First-principles data

Formula; Symmetry; Case; Method; Remark; Result; expt.
Y3InN4; Cmmm, #65; -; DFT (LDA); -; "ρ 6.686 g cm⁻³; mean nearest-neighbor separation 2.362 Å; unit-cell parameter a 6.676 Å; lattice parameter b 9.618 Å; lattice parameter c 3.385 Å; mean bond length between the Y site and its 6 nearest neighbours 2.382 Å"; -
LiLaV2O7; I-4m2, #119; -; DFT-PBEsol; -; calculated energy band gap 0.28 eV; -
TaAl5; P-3m1, #164; -; DFT-PBEsol; -; compression modulus 100 GPa; -
AlB5As6; Amm2, #38; -; MACE-MPA-0+D3(BJ) (machine-learned potential); doubtful: it relaxed to a cell whose proportions differ from the given one's by over 8%; V/N 20.3 Å³ per atom; -
rhombohedral Al4C3; R-3m, #166; -; r2SCANh; -; calculated energy band gap 2.26 eV; band gap = 3.0 eV (approximate value)
ScAlGa2N4; Pm, #6; -; PET-OMat-S (machine-learned potential); -; V/N 12.2 Å³ per atom; -
Cd2SeTe; R3m, #160; (0001) biaxial strain, ε = -2%; Stillinger-Weber (force field); without LO-TO splitting; top zone-centre optical mode 247 cm⁻¹; -
VWO4; I-4m2, #119; -; DFT-r2SCAN; -; V/N 10.3 Å³ per atom; -
ZnSe; F-43m; on the lattice of ZnS; GW (G₀W₀@LDA); -; calculated lowest direct bandgap 2.627 eV; ZnSe (F-43m): band gap = 2.7 eV (p-type)
rock-salt InSb; Fm-3m, #225; +1.5% equibiaxial strain in (001), other strain components zero; SevenNet-l3i5 (machine-learned potential); -; "E_strained − E_unstrained 4.583 meV/atom; average in-plane normal stress (+ tensile, − compressive) 1.622 GPa"; -
Ga2B2N3P; Cm, #8; -; DFT-PBE; -; "ρ 4.680 g cm⁻³; mean nearest-neighbor separation 1.713 Å; unit-cell parameter a 11.42 Å; lattice parameter b 3.082 Å; lattice parameter c 5.288 Å; conventional-cell β 116.8 deg"; -
PtPdSi2; P21/m; -2% biaxial strain in the (010) plane; rev-vdW-DF2; -; DOS within ~0.2 eV of E_F 0.212 states/eV per atom; -
Na2CoAlO4; C2/m, #12; -1.6% [001] uniaxial strain; DFT-PBEsol; -; "E_strained − E_unstrained 2.347 meV/atom; σ_uniaxial (tensile > 0) -4.767 GPa"; -
Zn3InAlO6; R3m, #160; (0001) biaxial strain, ε = -1%; DFT-r2SCAN; -; "E_strained − E_unstrained 2.286 meV/atom; average in-plane normal stress (+ tensile, − compressive) -3.001 GPa"; -
Pb3HfSn2O9; Cmmm, #65; -; DFT-PBE; -; calculated energy band gap 2.32 eV; -
WReS2Te2; Pmn2_1, #31; -; LAK; -; DOS within ~0.4 eV of E_F 0.246 states/eV per atom; -
In2SeS; P3m1, #156; under 4.5 GPa; r2SCAN+rVV10; -; V/N 25.0 Å³ per atom; -
HfSn3S8; R-3m, #166; -; DFT-PBE; -; V/N 24.4 Å³ per atom; -
full-Heusler FeCo2Si; -; -; DFT-r2SCAN; -; V/N 11.0 Å³ per atom; -
W3Mo5N8; P3m1, #156; (0001) biaxial strain, ε = +3%; DFT-PBE; -; out-of-plane strain normal to (0001) -1.863 %; -
rhombohedral CsGeCl3; R3m; +1.5% biaxial strain in the (0001) plane; DFT-PBE; without LO-TO splitting; top zone-centre optical mode 230 cm⁻¹; unstrained CsGeCl3 (R3m): highest zone-centre phonon = 237 cm⁻¹ (powder, unpolarised Raman)
GeZr3O8; I4/mmm, #139; -; SevenNet-l3i5 (machine-learned potential); -; V/N 10.9 Å³ per atom; GeZr3O8 (I-42m): volume = 10.91 Å³/atom (diffraction)
KO4I; I4_1/a, #88; -; DFT-PBE; -; static dielectric constant κ 6.4; static permittivity = 5.09 (scheelite structure, polycrystal, 298 K)
InS; -; 2D slab, +1.5% in-plane uniaxial strain perpendicular to the shortest lattice vector; DFT-PBEsol; -; VBM depth below vacuum 6.36 eV; -
VZn2Al; P4/mmm, #123; (100) biaxial strain, ε = -2%; DFT (LDA); -; "DOS within ~0.2 eV of E_F 0.311 states/eV per atom; average band velocity magnitude at E_F 4.622 10⁵ m/s; E_strained − E_unstrained 9.708 meV/atom; average in-plane normal stress (+ tensile, − compressive) -6.262 GPa"; -
Lu2ScTl9; P-3m1; -; PET-MAD-S 1.6 (machine-learned potential); -; lowest zone-center optical phonon frequency (negative if imaginary) 27.35 cm⁻¹; -
ZrNbFe2; Amm2, #38; -; PET-OMat-S (machine-learned potential); doubtful: it relaxed to a cell whose proportions differ from the given one's by over 8%; "shear modulus (VRH average) 28.24 GPa; Hill-averaged Young's modulus 78.17 GPa; Poisson's ratio (Hill) 0.384; polycrystalline P-wave velocity 4.351 km s⁻¹; speed of sound (shear waves, polycrystal) 1.890 km s⁻¹; elastic-constant Debye temperature T_D 254.7 K"; -
NaLiCl2; Amm2, #38; -; PET-OMAD-S (machine-learned potential); -; enthalpy of formation -1.77 eV/atom; -
BiPTe2; P3m1, #156; -; PBE+D3(BJ); doubtful; "elastic constant C44 50.71 GPa; Poisson's ratio (Hill) 0.230; polycrystalline P-wave velocity 3.566 km s⁻¹; speed of sound (shear waves, polycrystal) 2.112 km s⁻¹; elastic-constant Debye temperature T_D 229.7 K"; -
Hf4ZrSe10; P-3m1, #164; (0001) biaxial strain, ε = +1.2%; HSE06@PBE; -; calculated lowest direct bandgap 1.948 eV; -
Hg3CdS2Te2; P4/mmm, #123; under 3 GPa; MACE-MPA-0 (machine-learned potential); -; V/N 24.5 Å³ per atom; -
Ga4AlNSb4; Cm, #8; -; DFT (LDA); -; V/N 23.9 Å³ per atom; -